DFT results

DFT (PBE) predicts that NiEr3B5P2 (Cmcm, no. 63) has a volume of 12.8 Å³ per atom. rev-vdW-DF2 gives ordered Sn0.5Ge0.5O (P4/nmm, no. 129) a volume of 16.0 Å³ per atom. MACE-MPA-0 (machine-learned potential) gives PdFe2Pt4Ni5 (Pmm2) a volume of 13.3 Å³ per atom. DFT (PBE) predicts that NiPtSi2 (Pmc21, no. 26) (-3% uniaxial strain along [001]) has a volume of 13.6 Å³ per atom. DFT (PBEsol) predicts that EuGe2-type BaSi2 (at 4 GPa) has a volume of 23.1 Å³ per atom. Experiment gives BaSi2 (P-3m1) at ambient pressure a volume of 25.20 Å³/atom (diffraction). PET-MAD-S 1.6 (machine-learned potential) gives K4PtPdF12 (R-3m) a volume of 15.4 Å³ per atom. PW91 gives Zn4Mg2SSe5 (P3m1, no. 156) (+0.8% biaxial strain in the (0001) plane) a volume of 24.3 Å³ per atom. DFT (PBEsol) gives Hf2Y2O7 (C2/m, no. 12) a volume of 16.0 Å³ per atom. DFT (PBE) predicts that WSnO5 (I4mm, no. 107) has a volume of 19.1 Å³ per atom. MACE-MPA-0 (machine-learned potential) predicts that Zn5MgO6 (R3, no. 146) (+1% biaxial strain in the (0001) plane) has a volume of 12.5 Å³ per atom. DFT (PBE) predicts that TaC (P63/mmc, no. 194) (at 3 GPa) has a volume of 13.1 Å³ per atom. In experiments on TaC (Fm-3m) at ambient pressure, the volume is 11.04 Å³/atom (diffraction). DFT (PBE) gives CuPt-ordered In2AsSb (R3m) a volume of 33.0 Å³ per atom. SevenNet-l3i5 (machine-learned potential) predicts that AlBiO4 (P3121) has a volume of 16.4 Å³ per atom. DFT (PBEsol) gives Sn2CuAu (Imm2, no. 44) (+2% biaxial strain in the (010) plane) a volume of 21.0 Å³ per atom. DFT (PBEsol) gives YKF4 (R-3m, no. 166) a volume of 15.7 Å³ per atom. When YKF4 (P32) is measured, the volume is 16.39 Å³/atom (293 K, diffraction). DFT (PBE) gives Ba2BiTaS6 (Fm-3m) (at 4 GPa) a volume of 25.9 Å³ per atom.